- RbCdSbCl6 [P312]: r2SCAN meta-GGA formation energy from the elements -1.40 eV atom⁻¹
- Pd2Rh2Cu [No. 63], cell parameters taken from Ni2Pd2Cu: HSEsol computed E_gap 0.00 eV
- CuBiTe [No. 15], cell parameters taken from AuBiTe: r2SCAN meta-GGA mean nearest-neighbor separation 2.654 Å
- AuPTe [No. 8], +2.4% strain applied along the [010] axis: r2SCAN meta-GGA (remark: doubtful: it relaxed to a cell whose proportions differ from the given one's by over 8%) N(E) within ~0.2 eV of EF 0.237 states/eV per atom, mean Fermi speed 6.491 10⁵ m/s, energy relative to the unstrained structure 4.829 meV atom⁻¹, σ_uniaxial (tensile > 0) 2.637 GPa
- C18H10Cl2Bi2 [P21/c]: DFT-LDA effective mass of electrons 1.77 mₑ
- ordered Si0.5Ge0.5 [No. 119]: DFT-LDA formation energy from the elements 0.30 eV atom⁻¹
- Mn5Co6Si [No. 71]: MACE-MPA-0 (machine-learned potential) bulk modulus K 175 GPa
- post-perovskite MnGeO3: LDA+U (remark: not the ground state) magnetic moment per atom 1.00 μ_B/atom
- LiMgPtAs [No. 216]: MACE-MPA-0 (machine-learned potential) formation energy from the elements -0.57 eV atom⁻¹
- Sc6In2CN [No. 123]: optPBE-vdW N(E) within ~0.2 eV of EF 0.395 states/eV per atom
- ZnSiO3 [R32], -1% biaxial strain in the (0001) plane: DFT (PBEsol) energy relative to the unstrained structure 3.168 meV atom⁻¹, mean in-plane stress (negative in compression) -5.358 GPa
- C8H6I4 [No. 2], at a pressure of 4.5 GPa: TASK hole conductivity effective mass (directional harmonic mean) 0.811 mₑ
- SrY2F8 [P4/mmm]: r2SCAN meta-GGA effective mass of electrons 0.79 mₑ
- WOs3P6Sb2 [Cm]: OFR2 N(E) within ~0.4 eV of EF 0.339 states/eV per atom
- B2 LaAs: MS0 N(E) within ~0.2 eV of EF 0.319 states/eV per atom, mean Fermi speed 4.169 10⁵ m/s
- MnB4 [No. 58]: r2SCAN meta-GGA cell parameter a 4.595 Å, cell length b 5.333 Å, c lattice constant 2.936 Å, density ρ 4.532 g cm⁻³, mean nearest-neighbor separation 1.768 Å, minimum first-shell coordination distance d_min of B 1.709 Å; vs measured: MnB4 (monoclinic): density 4.45 g/cm³ (theoretical density)
- stannite Cu2HgSnS4, -1.5% strain applied along the [100] axis: r2SCAN meta-GGA energy relative to the unstrained structure 0.656 meV atom⁻¹, σ_uniaxial (tensile > 0) -0.607 GPa
- CrS [No. 194], +2.4% (0001) biaxial strain: DFT (PBEsol) cell parameter a 3.374 Å, c lattice constant 5.556 Å, density ρ 5.095 g cm⁻³, mean nearest-neighbor separation 2.393 Å, minimum first-shell coordination distance d_min of Cr 2.393 Å, longest center-to-vertex distance in the Cr coordination polyhedron 2.393 Å; vs measured: unstrained CrS (NiAs type, P63/mmc): a = 3.455, c = 5.766 Å; unstrained CrS (hexagonal, P63/mmc): density 4.85 g/cm³
- C2H8FN4O4P [No. 9], -1% strain applied along the [001] axis: DD-RSH-CAM computed smallest valence-to-conduction band gap at the same k-point 9.662 eV
- Li8Ag [I4/mmm]: DFT-LDA (remark: doubtful: it includes the strain energy of another functional's geometry) formation energy from the elements -0.06 eV atom⁻¹
- SrRh4P3 [P4/mmm]: r2SCAN meta-GGA volume 16.7 Å³ per atom
- GaBPAs [No. 160]: DFT-LDA hole conductivity effective mass (directional harmonic mean) 0.220 mₑ
- Ca2AuO2I [R-3m], +1.5% biaxial strain in the (10-10) plane: r2SCAN meta-GGA strong-absorption edge at α = 10 × 10⁴ cm⁻¹ 3.551 eV, reflectance at 589 nm 14.66 %, RI at 589 nm 2.241, extinction coefficient κ (λ = 589 nm) 0.000
- CuInSn [No. 166]: r2SCAN meta-GGA N(E) within ~0.2 eV of EF 0.399 states/eV per atom
- PbSi3C2Ge2 [No. 115], cell parameters taken from SnSi3C2Ge2: GFN1-xTB (tight binding) N(E) within ~0.2 eV of EF 0.210 states/eV per atom
- CaSnSb2O8 [No. 12]: HSE06 hybrid DFT computed smallest valence-to-conduction band gap at the same k-point 2.479 eV
- Ir3Al [No. 140], at a pressure of 5 GPa: r2SCAN meta-GGA change in cell volume -1.575 %
- CoCu2O3 [No. 65]: DFT (PBEsol) (remark: not the ground state) volume 9.7 Å³ per atom; vs measured: CoCu2O3 (Pmmn): volume 9.98 Å³/atom (diffraction)
- Mg3BN3 [No. 123], +0.75% (100) biaxial strain: DFT (PBEsol) energy relative to the unstrained structure 1.091 meV atom⁻¹, mean in-plane stress (negative in compression) 2.330 GPa
- C6H6N4O2 [P-1]: r2SCAN+D3(BJ) volume 9.0 Å³ per atom; vs measured: volume 9.31 Å³/atom (153 K, diffraction)
- BaOsF6 [R-3]: r2SCAN-L (remark: doubtful: it includes the strain energy of another functional's geometry) formation energy from the elements -2.68 eV atom⁻¹
- TiAg2Al5 [I4/mmm]: r2SCAN meta-GGA c33 138.7 GPa, c44 67.29 GPa, Hill-averaged Poisson ratio 0.251, aggregate compressional wave velocity VP 6.110 km/s, transverse sound velocity vt of the polycrystalline aggregate 3.522 km/s, Debye temperature from elastic wave velocities 462.1 K